Simulation summary

[DFT-r2SCAN] CsLi2CuF5 in #15: ρ_calc = 3.34 g/cm³, formation energy ΔE_cp relative to the most competing phases = 137 meV/atom, cohesion energy = 3.93 eV atom⁻¹
[DFT-r2SCAN] RhPb2 in #64: bulk modulus B = 85 GPa
[r²SCAN+rVV10] cesium lead chloride in #186: atomic volume = 34.7 A^3/atom [experimental value: CsPbCl3 (Pm-3m): volume = 35.22 Å³/atom (diffraction)]
[DFT-r2SCAN] BaCa(CO3)F2 in #194: formation energy per atom = -3.09 eV atom⁻¹